Computed values

According to GGA-PBE, MnZnSeS in P3m1 (+1.6% biaxial strain in the (0001) plane) has a lattice constant a of 4.074 Å, a lattice constant c of 26.02 Å, a density of 4.108 g/cm³, a mean distance to the nearest neighbour of 2.447 Å, a shortest distance from Zn to its first shell of neighbours of 2.365 Å and a longest distance from Zn to its first shell of neighbours of 2.496 Å.
At the PET-OMAD-S (machine-learned potential) level, β-Ge3N4 shows a bulk modulus of 184 GPa. When it is measured, the bulk modulus is 218 GPa (β).
According to r²SCAN, ordered KCl0.5Br0.5 in R-3m (+0.5% biaxial strain in the (0001) plane) has a lattice constant a of 4.580 Å, a lattice constant c of 22.23 Å, a density of 2.388 g/cm³, a mean distance to the nearest neighbour of 3.204 Å, a shortest distance from K to its first shell of neighbours of 3.178 Å and a longest distance from K to its first shell of neighbours of 3.281 Å.
According to SCAN, NiVSi in F-43m (remark: doubtful: it includes the strain energy of another functional's geometry) has a formation energy of -0.4 eV/atom.
At the PBE+D3(BJ) level, SnZrSe4 in P2/m shows a lowest optical phonon at the zone centre (negative if imaginary) of 33.67 cm⁻¹.
According to GGA-PBEsol, wurtzite InP has a lowest optical phonon at the zone centre (negative if imaginary) of 50.94 cm⁻¹.
According to PBE+U, ErGdNiSb2 in P63mc has a volume of 24 Å³/atom.
According to GGA-PBEsol, GeSiN2O in Cm (+1.5% uniaxial strain along [100], other dimensions held) has a mean distance to the nearest neighbour of 1.724 Å, a shortest distance from N to its first shell of neighbours of 1.725 Å and a longest distance from N to its first shell of neighbours of 1.850 Å.
At the HSEsol level, Ba2HgFeS4 in P4/mmm (-0.5% biaxial strain in the (110) plane) shows a largest spin moment on one atom of 3.268 μB.
At the AM05 level, KLaO2 in R-3m (at 10 GPa) shows a calculated smallest direct gap of 1.853 eV.
According to HSE06@PBE, Al8P3As5 in Cm (Cm order with 50% unlike pairs) has a calculated smallest direct gap of 2.201 eV.
At the LDA level, SrCaRuTaO6 in F-43m shows a density of states within about 0.2 eV of the Fermi level of 0.420 states/eV per atom, a spin polarisation near the Fermi level of -14.44 % and a largest spin moment on one atom of 0.301 μB.
According to GGA-PBE, WVN2 in P-3m1 has a density of states within about 0.2 eV of the Fermi level of 0.505 states/eV per atom and a mean Fermi velocity of 4.867 10⁵ m/s.
At the GGA-PBE level, Nb2O5 in Pmmn (+2.4% biaxial strain in the (001) plane, other dimensions held) shows a calculated smallest direct gap of 2.700 eV. When unstrained Nb2O5 (orthorhombic, Pbam) is measured, the band gap is 3.5 eV.
At the revPBE level, alpha-quartz GeO2 in P3_221 (+3% biaxial strain in the (0001) plane, other dimensions held) shows a calculated smallest direct gap of 3.583 eV. Measurements on unstrained GeO2 (hexagonal, quartz type, P3121) find a band gap of 6.6 eV.
According to AM05, BaPO3 in P2_1/c (+3% uniaxial strain along [100]) (remark: doubtful) has a mean electron effective mass of 5.37 m_e.
At the vdW-DF-cx level, orthorhombic Ba2SiO4 (remark: doubtful: it includes the strain energy of another functional's geometry) shows a formation energy of -3.3 eV/atom. In experiments on Ba2SiO4 (Pnma), the formation enthalpy is -2297 kJ/mol (298 K, calorimetry).
At the SevenNet-l3i5 (machine-learned potential) level, Nb2ScLaO8 in C2 (remark: without LO-TO splitting) shows a highest zone-center phonon frequency of 773 cm-1.
According to GGA-PBE, ordered In0.75Ga0.25Te in I422 (+3% biaxial strain in the (001) plane) (remark: doubtful: the gap is so narrow that the bands may be inverted) has a hole mass (harmonic mean over directions) of 0.403 m_e.
At the PBE+D3(BJ) level, WTaSe4 in P-6m2 (+1% uniaxial strain along [11-20]) shows a lattice constant c of 12.68 Å, a density of 9.090 g/cm³, a mean distance to the nearest neighbour of 2.562 Å, a shortest distance from Se to its first shell of neighbours of 2.546 Å, a longest distance from Se to its first shell of neighbours of 2.586 Å and a mean transverse strain of -0.185 %. As measured, unstrained W0.50Ta0.50Se2 (alloy, CdCl2 type, R-3m) has a density of 8.999 g/cm³ (powder, X-ray density).
At the GFN1-xTB (tight binding) level, In3PAs2 in P3m1 (-2% uniaxial strain along [0001]) shows an energy relative to the unstrained cell of 2.111 meV/atom and a uniaxial stress, positive in tension of -1.201 GPa.
At the optB86b-vdW level, HfSiO4 in F-43m (remark: without LO-TO splitting) shows a highest zone-center phonon frequency of 1064 cm-1. Experiment gives HfSiO4 (I41/amd) a highest zone-centre phonon of 1018 cm⁻¹ (Raman spectroscopy).
According to GGA-PBE, Eu2STe in P4/mmm (+1% uniaxial strain along [001]) has a net magnetic moment of 3.5 μB/atom.
According to SevenNet-l3i5 (machine-learned potential), CsCl-type LiAg in Pm-3m (remark: without LO-TO splitting) has a highest zone-center phonon frequency of 271 cm-1.
According to LDA, ZrNbN2 in P-6m2 (-3% biaxial strain in the (0001) plane) has a volume of 10 Å³/atom.
According to GGA-PBE, ordered ZrMoSe1.5Te2.5 in P3m1 (on the lattice of W2Mo2Se3Te5) has a density of states within about 0.4 eV of the Fermi level of 0.491 states/eV per atom.
According to r2SCAN+rVV10, InGa5N6 in P3m1 (+1% biaxial strain in the (0001) plane, other dimensions held) has a calculated band gap of 1.1 eV.
According to GGA-PBEsol, Cd2ZnTe3 in Imm2 (-3% biaxial strain in the (010) plane, other dimensions held) has a mean electron effective mass of 0.07 m_e.
According to PET-OMAD-S (machine-learned potential), HfTiGeSi3 in C2 (+0.5% uniaxial strain along [100]) has an energy relative to the unstrained cell of 0.293 meV/atom and a uniaxial stress, positive in tension of 1.227 GPa.
According to GGA-PBE, VTiAs4 in Pnnm has a net magnetic moment of 0.0 μB/atom.
According to GGA-PBE, ilmenite NbNaO3 (remark: doubtful) has a mean electron effective mass of 2.21 m_e.
At the WC level, NiCo5 in P2/m (+1.5% biaxial strain in the (001) plane, other dimensions held) shows a density of states within about 0.2 eV of the Fermi level of 1.118 states/eV per atom, a spin polarisation near the Fermi level of -72.70 % and a largest spin moment on one atom of 1.725 μB.